Calculated properties

monoclinic intermetallic Fe2Co2Pd3Ni [P2/m, No. 10], +1.6% (001) biaxial strain, out-of-plane dimension fixed by PBE → electronic DOS in a window of about ±0.2 eV centered on the Fermi energy 0.947 states/eV per atom, electron spin polarization in an energy window around EF -69.86 %, maximum site-projected spin moment 2.995 Bohr magnetons, elastic strain energy 8.210 meV/atom, average of the two in-plane principal stresses (tension taken as positive) 6.187 GPa
B4 magnesium oxide by SevenNet-0 (machine-learned potential) → shear modulus (VRH average) 43.48 GPa, modulus of elasticity (Hill average) 115.1 GPa, C11 179.0 GPa, C12 90.52 GPa, C13 81.97 GPa, C33 129.1 GPa; vs measured: MgO (Fm-3m): shear modulus = 128 GPa, Young's modulus = 332 GPa (298 K, Irtran 5)
B4N3P [P-6m2] by PBE+D3(BJ) (remark: doubtful: the gap is so narrow that the bands may be inverted) → directionally averaged hole effective mass (harmonic mean) 0.061 m_0
tyrrellite (CuCo2Se4) by PBE → formation energy per atom -0.32 eV/atom
trigonal Hf4Nb2CN5 [P-3m1, No. 164] by r²SCAN → electronic DOS in a window of about ±0.4 eV centered on the Fermi energy 0.221 states/eV per atom
trigonal intermetallic NiCuAl2 [P3m1, No. 156] by LDA → electronic DOS in a window of about ±0.2 eV centered on the Fermi energy 0.423 states/eV per atom, mean carrier speed at the Fermi energy 5.549 10⁵ m/s
orthorhombic aluminum scandium nitride (AlSc2N3) [Immm, No. 71] by PBEsol → volumetric mass density 4.261 g/cm3, avg. NN distance rNN 2.126 Å, unit-cell parameter a 3.061 Å, lattice parameter b 4.419 Å, c 9.157 Å, average Al-site bond length (6 nearest neighbors) 2.131 Å
rhombohedral magnesium germanium nitride [R3m, No. 160] by LDA → average electron effective mass 0.14 m_0
trigonal Pb3Se2Te [P-3m1, No. 164], -0.75% (0001) biaxial strain by PBEsol → perpendicular strain ε⊥ along the (0001) normal 0.819 %
TiTaWN3 [Pm] by optB88-vdW → formation energy per atom -1.26 eV/atom
trigonal Ga4TeSeS2 [P3m1, No. 156] by PBE+D3(BJ) → shear modulus (VRH average) 19.01 GPa, modulus of elasticity (Hill average) 47.67 GPa, C11 91.08 GPa, C12 26.34 GPa, C13 12.46 GPa, C33 37.45 GPa
tetragonal ordered Mg0.8Zn0.2Se [I4/m, No. 87] by PBEsol+U → average electron effective mass 0.30 m_0
rhombohedral intermetallic Au3AgSn4 [R3, No. 146], +0.5% (0001) biaxial strain by PBE → V/N 23.0 A^3/atom
orthorhombic Hg4ZnS2Se3 [Imm2, No. 44] by PET-OMat-S+D3(BJ) (machine-learned potential) → incompressibility 52 GPa
monoclinic SnGeSi2O8 [P2/m, No. 10] by PBE → V/N 9.6 A^3/atom
rhombohedral ordered AlP0.5Sb0.5 [R3m, No. 160], -1.6% (11-20) biaxial strain by r2SCAN+D3(BJ) → computed lowest direct bandgap 0.751 eV
cubic potassium antimonide, under 1.5 GPa by PBEsol → unit-cell parameter a 8.137 Å, volumetric mass density 2.947 g/cm3, avg. NN distance rNN 3.523 Å, shortest Sb nearest-neighbour distance 3.523 Å, maximum first-shell bond length around antimony 3.523 Å, ΔV/V0 -8.130 %; vs measured: K3Sb (cubic, BiF3 type, Fm-3m) at ambient pressure: a = 8.493 Å; K3Sb (cubic, Fm-3m) at ambient pressure: density = 2.59 g/cm³ (X-ray density)
rhombohedral magnesium gallium aluminum oxide (Mg3GaAlO6) [R3m, No. 160], uniaxial [0001] strain of +0.5% by r2SCAN+rVV10 → average electron effective mass 0.36 m_0
monoclinic intermetallic Ru3Cu4Al3 [Pm, No. 6] by LDA → V/N 12.4 A^3/atom
AuCu7O4 [P2/m] by r2SCAN+rVV10 → directionally averaged hole effective mass (harmonic mean) 0.384 m_0
Ta2Te3S, sheet, on the lattice of Mo2Te3S by PBEsol (remark: doubtful) → E_vac − EF 4.95 eV
Zn2CrGe2 [Imm2] by PET-OMat-S (machine-learned potential) → V/N 18.0 A^3/atom
monoclinic As2Sb2SeTe5 [Pm, No. 6], -0.5% (001) biaxial strain by PBE+D3(BJ) → unit-cell parameter a 7.086 Å, lattice parameter b 4.098 Å, c 10.01 Å, volumetric mass density 6.519 g/cm3, avg. NN distance rNN 2.849 Å, shortest As nearest-neighbour distance 2.595 Å
NaAuO2 [C2/m] by r²SCAN → average electron effective mass 0.70 m_0
monoclinic ordered Ge0.5Si0.5P [Cm, No. 8], +3% (010) biaxial strain by PBEsol → computed band gap Eg 0.00 eV
hcp iron, uniaxial [11-20] strain of +1.5% by EAM (force field) (remark: without LO-TO splitting) → top zone-centre optical mode 240 cm^-1
tetragonal intermetallic Ba2Bi [I4/mmm, No. 139], +2% (001) biaxial strain by PBE → electronic DOS in a window of about ±0.2 eV centered on the Fermi energy 0.584 states/eV per atom, elastic strain energy 3.988 meV/atom, average of the two in-plane principal stresses (tension taken as positive) 0.714 GPa
geversite (platinum diantimonide) by MACE-MPA-0 (machine-learned potential) → incompressibility 93 GPa
PtSTe [P21/m] by WC → electronic DOS in a window of about ±0.4 eV centered on the Fermi energy 0.299 states/eV per atom
rock-salt GeSe [Fm-3m] by PW91 → V/N 22.7 A^3/atom; vs measured: GeSe (Pnma): volume = 22.91 Å³/atom (diffraction)
MnCoNi [P3m1] by MACE-MPA-0 (machine-learned potential) → formation energy per atom 0.09 eV/atom
calcite-type scandium borate, -1% (11-20) biaxial strain by PBE → unit-cell parameter a 4.774 Å, c 15.32 Å, volumetric mass density 3.391 g/cm3, avg. NN distance rNN 1.534 Å, shortest B nearest-neighbour distance 1.386 Å, maximum first-shell bond length around boron 1.388 Å; vs measured: unstrained ScBO3 (R-3c): a = 4.759, c = 15.321 Å; unstrained ScBO3 (calcite type, R-3c): density = 3.45 g/cm³